Crystal, Space group, Case, Functional, Remark, V/N [Å3/atom], experimental value
B2 GaCo, "Pm-3m, #221", at 15 GPa, HISS, -, 11, GaCo (Pm-3m) at ambient pressure: volume = 11.98 Å³/atom (diffraction)
δ-Al₃Pd₂, "P-3m1, #164", -, DFT (PBEsol), -, 16, -
Al₂GaBP₄, "Imm2, #44", -, GFN1-xTB (tight binding), -, 19, -
epsilon-InSe, P-6m2, -, rev-vdW-DF2, -, 30, -
SnZnCu₂STe₃, "Cm, #8", -, r2SCAN meta-GGA, -, 26, -
ordered Mg₂Cd₀.₅Hg₀.₅SnSe₄, "Pm, #6", -, PET-MAD-S 1.6 (machine-learned potential), -, 28, -
In2NiAu3Sn3, P3m1, -, r2SCAN+rVV10, -, 22, -
YLuC3N6, R3, -, MACE-MPA-0 (machine-learned potential), -, 16, -
Pd3Co, P63/mmc, -, PET-OMat-S (machine-learned potential), -, 14, -
ordered Hf₀.₅Zr₀.₅N, "P-6m2, #187", -, MS-PBEl, -, 12, -
gold(I) iodide (AuI), "Cmcm, #63", -, rev-vdW-DF2, doubtful: it relaxed to a cell whose proportions differ from the given one's by over 8%, 34, AuI (P42/ncm): volume = 32.48 Å³/atom (diffraction)
Heusler AlFe₂V, -, -1% biaxial strain in the (001) plane, SCAN, -, 11, -